Simulation summary

| Compound | Symmetry | Case | Theory | Volume [Å³ per atom] | lab value |
|---|---|---|---|---|---|
| MgP<sub>2</sub> | Pna2<sub>1</sub> | - | r²SCAN | 23 | - |
| MoZr2TiN4 | Cmmm | - | HISS | 11 | - |
| TaRh2In | Fm-3m | - | GGA-PBEsol | 16 | - |
| Cd<sub>2</sub>Zn<sub>2</sub>STe<sub>3</sub> | Amm2 | - | GGA-PBEsol | 28 | - |
| BaPbC<sub>4</sub>N<sub>4</sub>S<sub>4</sub> | C2 | - | BEEF-vdW | 22 | - |
| ZrTiSb<sub>2</sub>O | C2/m | - | r²SCAN+D3(BJ) | 21 | - |
| Lu<sub>2</sub>C<sub>3</sub>N<sub>6</sub> | R-3c | uniaxial strain ∥ [1-100]: -0.8% | r²SCAN | 15 | unstrained Lu2C3N6 (R-3c): volume = 15.13 Å³/atom (293 K, diffraction) |
| HfZr2NiRu2 | I4mm | - | r²SCAN | 17 | - |
| Sc<sub>2</sub>MoB<sub>6</sub> | P6/mmm | - | GGA-PBEsol | 9 | - |
| CsLiZnO<sub>2</sub> | P3m1 | - | MACE-MPA-0 (machine-learned potential) | 15 | - |
| Ba<sub>2</sub>Y<sub>2</sub>Ag<sub>2</sub>S<sub>2</sub>TeSe<sub>3</sub> | Cm | - | PET-OMAD-S (machine-learned potential) | 26 | - |
| Hg<sub>2</sub>MgSTe<sub>2</sub> | Cm | - | PET-MAD-S 1.6 (machine-learned potential) | 31 | - |
| HfZn<sub>5</sub> | Cmmm | - | HISS | 16 | - |
| VAu<sub>5</sub> | P2/m | (001) plane strained biaxially by +0.75% | HSE | 18 | - |
| Rb<sub>2</sub>ZrBr<sub>5</sub>I | I4mm | - | r²SCAN | 37 | - |
| La3P2O | Immm | - | r²SCAN | 24 | - |
| LiZrPtIn | F-43m | (001) plane strained biaxially by +2% | vdW-DF3-opt2 | 17 | - |
| InAl<sub>4</sub>As<sub>3</sub>Sb<sub>2</sub> | Imm2 | - | PET-OMAD-S (machine-learned potential) | 26 | - |
| Ag<sub>2</sub>ICl | P4/mmm | - | GFN1-xTB (tight binding) | 26 | - |
| chalcopyrite CuBSe<sub>2</sub> | - | (001) plane strained biaxially by +0.5% | PET-MAD-S 1.6 (machine-learned potential) | 17 | - |
| CuPt-ordered GaAlAs<sub>2</sub> | - | - | r²SCAN | 23 | - |
| Sc<sub>3</sub>HfCu<sub>2</sub> | P4/mmm | - | optPBE-vdW | 19 | - |
| YMgB4 | P6/mmm | 1 + 1 superlattice | GGA-PBEsol | 11 | - |
| MgInP | P3m1 | - | N12 | 21 | - |
| wurtzite BeO | - | uniaxial strain ∥ [0001]: -1.5% | r²SCAN | 7 | unstrained BeO (P63mc): volume = 6.90 Å³/atom (diffraction) |
| SnZn<sub>3</sub>Se<sub>4</sub> | R3m | - | PET-OMat-S (machine-learned potential) | 27 | - |
| NiCuAs | P4/nmm | - | GGA-PBEsol | 13 | - |
| H<sub>4</sub>GeNCl<sub>3</sub> | R3 | at p = 0.5 GPa | PBEsol+D3(BJ) | 16 | - |
| ScCuOTe | P4/nmm | - | GGA-PBEsol | 16 | - |
| NbAl<sub>2</sub>C<sub>2</sub> | R-3m | - | GGA-PBEsol | 12 | - |
| LaCuPt<sub>2</sub>Zn<sub>2</sub> | Cccm | - | HSE | 18 | - |
| MoTe<sub>2</sub> | P-6m2 | - | rVV10 | 29 | MoTe2 (P63/mmc): volume = 24.96 Å³/atom (diffraction) |